{"compound": "Ta2RuCu", "space_group": "I4/mmm, No. 139", "method": "DFT (LDA)", "average volume per atom [Å3/atom]": 14.7}
{"compound": "MoGe", "space_group": "P-6m2, No. 187", "method": "DFT-r2SCAN", "average volume per atom [Å3/atom]": 15.8}
{"compound": "Na2IF", "space_group": "P4/mmm, No. 123", "method": "PET-OMAD-S (machine-learned potential)", "average volume per atom [Å3/atom]": 25.3}
{"compound": "alpha-aluminum", "system": "under an applied pressure of 10 GPa", "method": "DFT-r2SCAN", "average volume per atom [Å3/atom]": 14.6, "measured": "Al (Fm-3m) at ambient pressure: volume = 16.41 Å³/atom (diffraction)"}
{"compound": "AlB2N2P", "space_group": "I-4m2, No. 119", "method": "DFT-r2SCAN", "average volume per atom [Å3/atom]": 9.4}
{"compound": "cesium auride", "space_group": "Pm-3m, No. 221", "method": "DFT-PBEsol", "average volume per atom [Å3/atom]": 35.7, "measured": "volume = 38.71 Å³/atom (diffraction)"}
{"compound": "GaAlO3", "space_group": "R3m, No. 160", "system": "biaxial ε∥ = -0.5%, (0001) plane", "method": "r2SCAN+D3(BJ)", "average volume per atom [Å3/atom]": 10.0}
{"compound": "HfZrC2", "space_group": "I41/amd, No. 141", "method": "DFT-r2SCAN", "average volume per atom [Å3/atom]": 12.8}
{"compound": "LiMgPdCd", "space_group": "F-43m, No. 216", "method": "DFT-PBE", "average volume per atom [Å3/atom]": 17.2}
{"compound": "RuIrCuAl", "space_group": "P4mm, No. 99", "method": "DFT-PBE", "average volume per atom [Å3/atom]": 13.4}
{"compound": "AuPd2In", "space_group": "P3m1, No. 156", "method": "PET-OMat-S (machine-learned potential)", "average volume per atom [Å3/atom]": 17.8}
{"compound": "TaVMoP3", "space_group": "P-6, No. 174", "method": "DFT-PBE", "average volume per atom [Å3/atom]": 14.6}
{"compound": "rock-salt ScSb", "space_group": "Fm-3m", "method": "DFT-PBE", "average volume per atom [Å3/atom]": 25.4, "measured": "volume = 24.87 Å³/atom (diffraction)"}
{"compound": "rock-salt SiC", "space_group": "Fm-3m", "method": "DFT-r2SCAN", "average volume per atom [Å3/atom]": 8.2, "measured": "SiC (24-layer polytype, R3m): volume = 10.37 Å³/atom (diffraction)"}
{"compound": "TiWRuCu", "space_group": "P4mm, No. 99", "method": "MACE-MPA-0 (machine-learned potential)", "average volume per atom [Å3/atom]": 14.4}
{"compound": "γ-VH2", "space_group": "Fm-3m", "method": "DFT-PBE", "average volume per atom [Å3/atom]": 6.3, "measured": "volume = 6.49 Å³/atom (diffraction)"}
{"compound": "rock-salt potassium iodide", "method": "DFT (LDA)", "average volume per atom [Å3/atom]": 39.8, "measured": "volume = 43.78 Å³/atom (diffraction)"}
{"compound": "rock-salt tin telluride", "method": "DFT-PBEsol", "average volume per atom [Å3/atom]": 31.0, "measured": "volume = 31.55 Å³/atom (diffraction)"}
{"compound": "fluorite-type LaH2", "space_group": "Fm-3m", "method": "DFT-PBE", "average volume per atom [Å3/atom]": 15.1, "measured": "volume = 15.00 Å³/atom (diffraction)"}
{"compound": "Ca2AsCl", "space_group": "R-3m", "method": "DFT (LDA)", "average volume per atom [Å3/atom]": 24.4}
{"compound": "TiZrC2", "space_group": "I41/amd, No. 141", "method": "DFT-r2SCAN", "average volume per atom [Å3/atom]": 11.7}
{"compound": "InAlN2", "space_group": "P3m1, No. 156", "system": "biaxial ε∥ = -1.6%, (0001) plane", "method": "DFT-r2SCAN", "average volume per atom [Å3/atom]": 12.6}
{"compound": "GaInN2", "space_group": "P-4m2, No. 115", "method": "DFT-PBEsol", "average volume per atom [Å3/atom]": 13.3}
{"compound": "rock-salt scandium nitride", "method": "DFT-PBE", "average volume per atom [Å3/atom]": 11.4, "measured": "volume = 11.46 Å³/atom (diffraction)"}
{"compound": "ε-TiH2", "space_group": "I4/mmm", "system": "at 12 GPa", "method": "DFT-PBEsol", "average volume per atom [Å3/atom]": 6.5, "measured": "TiH2 (I4/mmm) at ambient pressure: volume = 7.25 Å³/atom (diffraction)"}
{"compound": "MoPt", "space_group": "Pmma", "system": "+1.5% biaxial strain in the (010) plane", "method": "MEAM (force field)", "average volume per atom [Å3/atom]": 15.1}
{"compound": "chalcopyrite CuGaTe2", "space_group": "I-42d", "method": "DFT (LDA)", "average volume per atom [Å3/atom]": 25.8}
{"compound": "cubic titanium carbide", "system": "-1.5% [111] uniaxial strain", "method": "MEAM (force field)", "average volume per atom [Å3/atom]": 10.7, "measured": "unstrained TiC (Fm-3m): volume = 10.13 Å³/atom (diffraction)"}
{"compound": "ZrC2", "space_group": "P6/mmm", "method": "r2SCAN+SOC", "average volume per atom [Å3/atom]": 9.8}
{"compound": "γ-molybdenum monocarbide", "system": "under an applied pressure of 10 GPa", "method": "DFT-PBE", "average volume per atom [Å3/atom]": 10.1}
{"compound": "Al2PSb", "space_group": "P-4m2, No. 115", "method": "DFT (LDA)", "average volume per atom [Å3/atom]": 23.9}
{"compound": "PtAuCu6", "space_group": "Fm-3m", "method": "DFT-PBEsol", "average volume per atom [Å3/atom]": 12.6}